{"compound": "ε-InSe", "space_group": "P-6m2", "lab value": "a = 4.005, c = 16.64 Å (X-ray diffraction)", "method": "PBE+D3(BJ)", "cell parameter a [angstrom]": 4.036, "cell parameter along the c axis [angstrom]": 16.63}
{"compound": "magnesium metagermanate", "system": "(100)-cut slab, roughly 11 angstroms thick, using the ordered phase's crystallographic axes", "method": "GGA-PBEsol", "cell parameter a [angstrom]": 2.949, "b-axis length [angstrom]": 6.462, "⟨d_NN⟩ [angstrom]": 1.866, "separation of the outermost nuclei along the surface normal [angstrom]": 9.464}